Simulation summary

We ran PET-MAD-S 1.6+D3(BJ) (machine-learned potential) on Al4Te4BrClI2 (No. 1) and found that its G_H is 6.64 GPa, its Hill-averaged Young's modulus is 16.82 GPa, its highest zone-center phonon frequency of the computed cell is 512.6 cm^-1, its mixing energy relative to Al2Te2ClI and Al2Te2BrI in the Cm structure is 0.346 meV/atom and its Poisson's ratio from the Hill-averaged bulk and shear moduli is 0.268.
When Ti3Rh (No. 221) is calculated with PET-OMat-S (machine-learned potential), the ΔE_f is -0.3 eV/atom.
Measurements on BaHgSn (P63/mmc) find a volume of 33.17 Å³/atom (diffraction). When BaHgSn (P-6m2) is calculated with HSE06 hybrid DFT, the atomic volume is 35 Å³ per atom.
When HfRuFeSi (No. 44) is calculated with r2SCAN meta-GGA, the theoretical E_gap is 0.6 eV.
We ran DFT (PBEsol) on CuHg2AlSe4 (I-42m) and found that its C44 is 27.56 GPa, its highest zone-center phonon frequency of the computed cell is 330.4 cm^-1, its Poisson's ratio from the Hill-averaged bulk and shear moduli is 0.353, its v_L (polycrystal) is 3.585 km s⁻¹, its polycrystalline shear wave velocity is 1.707 km s⁻¹ and its Debye temperature (elastic) is 196.1 K.
When GeSe (Pnma) is measured, the volume is 22.91 Å³/atom (diffraction). When gamma-GeSe is calculated with rVV10, the atomic volume is 25 Å³ per atom.
When Hf4SnPbAs6 (No. 121) (under biaxial strain of +0.8% in the (100) plane) is calculated with r2SCAN meta-GGA, the atomic volume is 21 Å³ per atom.
In experiments on unstrained SrO2 (I4/mmm), the volume is 13.76 Å³/atom (diffraction). When SrO2 (Cmcm) (-3% uniaxial strain along [100]) is calculated with DFT-LDA, the atomic volume is 16 Å³ per atom.
When MgBi4O8 (No. 2) (under biaxial strain of +1% in the (001) plane) is calculated with HSE06 hybrid DFT (remark: without LO-TO splitting), the top zone-centre optical mode is 584 cm^-1.
We ran WC on SbInF6 (R-3) (remark: without LO-TO splitting) and found that its top zone-centre optical mode is 519 cm^-1.
We ran DFT (PBEsol) on BaAu2Al3 (No. 191) and found that its lowest zone-center optical phonon frequency (negative if imaginary) is 78.76 cm^-1, its ρ_ph(300 K) in the ab plane is 20.97 μΩ·cm, its c-axis ρ_e-ph at 300 K is 11.45 μΩ·cm, its electron-phonon coupling constant λ is 0.486 and its electron mean free path at 300 K is 9.350 nm.
In the lab, Si (Ia-3) shows a volume of 18.26 Å³/atom (diffraction). When BC8 Si is calculated with HSEsol, the atomic volume is 18 Å³ per atom.
We ran r2SCAN meta-GGA on SrCdF4 (Cmc21) and found that its mass density is 4.842 g/cc, its average nearest-neighbor distance is 2.240 Å, its unit cell dimension a is 4.249 Å, its unit-cell parameter b is 16.14 Å, its length of lattice vector c is 5.524 Å and its average nearest-neighbor distance around Sr (CN = 9) is 2.642 Å.
When K3Ag3Bi2 (No. 166) is calculated with r²SCAN+D3(BJ), the ΔE_f is -0.3 eV/atom.
When LaOs2Al2B (P4/mmm) is calculated with DFT (PBEsol), the bulk modulus B_0 is 161 GPa.
When ZnCN2 (No. 122) (at 2 GPa) is calculated with HSE06 hybrid DFT, the lowest zone-center optical phonon frequency (negative if imaginary) is 55.89 cm^-1.